Compound, Symmetry, System, Method, Remark, Result, expt.
Ba2Mg2NiF10, C2/m, -, r2SCAN meta-GGA, -, largest spin moment on one atom 1.760 μB, -
ilmenite-type manganese metastannate, "R-3, No. 148", -0.75% uniaxial strain along [1-100], DFT (PBEsol), -, "largest spin moment on one atom 4.303 μB; energy relative to the unstrained cell 0.361 meV/atom; uniaxial stress, positive in tension -1.273 GPa", -
RhCrGe, "Ima2, No. 46", -, DFT (PBE), -, largest spin moment on one atom 3.120 μB, -
VAlCr2Se6, "R3, No. 146", -, DFT (PBE), -, largest spin moment on one atom 3.360 μB, -
nickel(II) carbonate, "R-3c, No. 167", +1.5% shear strain between [11-20] and [1-100], mBJ, -, largest spin moment on one atom 1.813 μB, "NiCO3 (R-3c): ordered moment = 1.9 μB (for Ni, at 4.5 K, by neutron diffraction, on a powder)"
manganese gallium selenide, "I-42m, No. 121", -0.8% biaxial strain in the (001) plane, DFT (PBE), -, "largest spin moment on one atom 4.072 μB; energy relative to the unstrained cell 0.889 meV/atom; mean in-plane stress, positive in tension -0.571 GPa", "unstrained MnGa2Se4 (I-4): ordered moment = 4.8 μB (for Mn, neutron powder diffraction at 4.2 and 3 K)"
FeSO4, Pnma, +2% uniaxial strain along [001], DFT (PBEsol), -, "largest spin moment on one atom 3.596 μB; energy relative to the unstrained cell 1.022 meV/atom; uniaxial stress, positive in tension 1.636 GPa", "unstrained FeSO4 (orthorhombic, Cmcm): ordered moment = 4.1 μB (for Fe, 4.2 K)"
InSbNi2O6, "R3, No. 146", -, r2SCAN meta-GGA, -, largest spin moment on one atom 1.617 μB, "ordered moment = 1.89 μB (trigonal corundum-related Ni3TeO6 type, for Ni, 1.7 K, neutron powder diffraction)"
SnMn6NiO12, "Cm, No. 8", -, r2SCAN meta-GGA, -, largest spin moment on one atom 3.860 μB, -
HfVO4, P-4m2, -, PBEsol+U, -, largest spin moment on one atom 1.083 μB, -
O'3-sodium nickelate, "C2/m, No. 12", -, HSE06 hybrid DFT, -, largest spin moment on one atom 0.884 μB, "ordered moment = 1 μB (monoclinic Jahn-Teller distorted layered structure, powder, for Ni, neutron diffraction)"
M'-dysprosium tantalate, -, "-3% uniaxial strain along [010], other dimensions held", SCAN, not the ground state, largest spin moment on one atom 4.906 μB, -